Formula & Space group & System & Method & Remark & Result & measured \\
\hline
trigonal MgZn$_5$S$_4$Se$_2$ & No. 156 & +2% isotropic strain within the (0001) plane & PBEsol & without LO-TO splitting & highest zone-center phonon frequency 378 cm⁻¹ & - \\
Ag2ZnSiS4 & I-42m & - & r2SCAN & - & static dielectric constant 8.6 & - \\
orthorhombic ScAgZnSn & No. 47 & - & PBEsol & - & bulk modulus 88 GPa & - \\
GeSbSe3 & R-3 & +1% uniaxial strain along [1-100] & r2SCAN+D3(BJ) & - & volume 26.9 Å³ per atom & - \\
monoclinic Sr$_2$YAgTe$_4$ & No. 10 & - & HSE06 & - & calculated band gap 1.18 eV & - \\
trigonal MgCdMn$_4$Te$_6$ & No. 156 & - & optB88-vdW & not the ground state & largest spin moment on one atom 4.308 μB & - \\
GaBNP & Pmc21 & - & r2SCAN & - & bulk modulus 170 GPa & - \\
rhombohedral KClF$_6$ & No. 148 & under uniaxial strain of +1.5% in the [11$\bar{2}$0] direction & r2SCAN & - & volume 14.2 Å³ per atom & - \\
Pb4S2SeTe & P4mm & +4.5% uniaxial strain along [100] & rev-vdW-DF2 & - & volume 31.0 Å³ per atom & - \\
hexagonal KIF$_2$ & No. 194 & - & LDA+SOC & - & lowest optical phonon at the zone centre (negative if imaginary) -39.63 cm⁻¹ & - \\
tetragonal CuNbGe & No. 139 & - & PET-OMat-S (machine-learned potential) & - & volume 15.1 Å³ per atom & - \\
tetragonal YSi$_2$TaO$_8$ & No. 119 & - & PET-OMAD-S (machine-learned potential) & - & elastic constant C44 92.59 GPa; Poisson's ratio (Hill average) 0.301; longitudinal speed of sound in a polycrystal 7.719 km/s; transverse speed of sound in a polycrystal 4.115 km/s; elastic Debye temperature 615.5 K & - \\
trigonal CaScCu$_2$Si$_2$ & No. 164 & - & LAK & - & formation energy -0.49 eV per atom & - \\
cubic KBaLaWO$_6$ & No. 216 & - & PBEsol0 & - & calculated band gap 4.58 eV & - \\
orthorhombic SnGe$_8$Pb$_3$ & No. 25 & - & HLE17 & - & calculated band gap 0.00 eV & - \\
tetragonal HfZr$_3$Pd$_2$ & No. 99 & - & PBEsol & - & density of states within about 0.2 eV of the Fermi level 0.666 states/eV per atom; shear modulus (Hill average) 52.36 GPa; Young's modulus (Hill average) 139.5 GPa; elastic constant C11 214.7 GPa; elastic constant C12 98.14 GPa; elastic constant C13 116.0 GPa & - \\
tetragonal TiPdAu & No. 107 & -1.5% isotropic strain within the (110) plane & PET-OMAD-S (machine-learned potential) & - & energy relative to the unstrained cell 8.425 meV/atom; mean in-plane stress, positive in tension -6.000 GPa & - \\
triclinic ScAsS$_2$ & No. 1 & - & PBEsol & - & density 3.346 g/cm³; mean distance to the nearest neighbour 2.401 Å; lattice constant a 3.687 Å; lattice constant b 6.405 Å; lattice constant c 8.004 Å; mean distance from the As site to its 4 nearest neighbours 2.606 Å & - \\
rhombohedral SrY$_2$Al$_9$ & No. 166 & constrained to the LaY$_2$Al$_9$ lattice & r2SCAN & - & mean distance to the nearest neighbour 2.841 Å; mean distance from the Sr site to its 20 nearest neighbours 3.499 Å & - \\
orthorhombic BN & No. 42 & +1% isotropic strain within the (010) plane & rev-vdW-DF2 & without LO-TO splitting & highest zone-center phonon frequency 1287 cm⁻¹ & unstrained BN (hexagonal, AA' stacking, P63/mmc): highest zone-centre phonon = 1366 cm⁻¹ (Raman spectroscopy) \\
trigonal InAl$_3$N$_2$As$_2$ & No. 156 & - & PBEsol+D3(BJ) & - & calculated band gap 0.00 eV & - \\
Mg2Ga3AlO8 & R3m & - & r2SCAN & without LO-TO splitting & highest zone-center phonon frequency 735 cm⁻¹ & - \\
tetragonal Ba$_4$SbP & No. 123 & - & HSE06 & - & volume 41.7 Å³ per atom & - \\
monoclinic KAgZn$_3$S$_4$ & No. 8 & - & HSE06 & - & mean distance from S to its 2 nearest neighbours 2.348 Å & - \\
tetragonal ScTiPtGa & No. 99 & - & PBEsol & - & lowest optical phonon at the zone centre (negative if imaginary) 99.02 cm⁻¹; resistivity from phonons at 300 K (in the basal plane) 53.70 μΩ cm; resistivity from phonons at 300 K (along c) 29.75 μΩ cm; electron-phonon coupling constant λ 0.400; electrons' mean free path at 300 K 3.468 nm & - \\
IrRe3 & Pm-3m & - & MS2 & - & density of states within about 0.2 eV of the Fermi level 0.726 states/eV per atom; mean Fermi velocity 5.635 10⁵ m/s & - \\
tetragonal Ga$_2$PN & No. 123 & -2.4% isotropic strain within the (001) plane & r2SCAN & - & volume 12.9 Å³ per atom & - \\
orthorhombic Al$_5$PSb$_4$ & No. 44 & - & PET-MAD-S 1.6 (machine-learned potential) & without LO-TO splitting & highest zone-center phonon frequency 400 cm⁻¹ & - \\
monoclinic Sn$_3$SSe$_2$ & No. 15 & - & PET-OMat-S (machine-learned potential) & - & volume 26.8 Å³ per atom & - \\
orthorhombic Mn$_3$Mo & No. 71 & -2.4% isotropic strain within the (001) plane & r2SCAN & doubtful & density of states within about 0.2 eV of the Fermi level 0.579 states/eV per atom; mean Fermi velocity 3.419 10⁵ m/s; spin polarisation near the Fermi level -27.07 %; largest spin moment on one atom 3.355 μB; energy relative to the unstrained cell 15.31 meV/atom; mean in-plane stress, positive in tension -7.293 GPa & - \\
tetragonal CuAgHgSiTe$_4$ & No. 82 & - & r2SCAN+rVV10 & doubtful: it includes the strain energy of another functional's geometry & formation energy -0.11 eV per atom & - \\
half-Heusler TaIrGe & - & +1% isotropic strain within the (110) plane & PET-MAD-S 1.6 (machine-learned potential) & - & energy relative to the unstrained cell 3.731 meV/atom; mean in-plane stress, positive in tension 3.220 GPa & - \\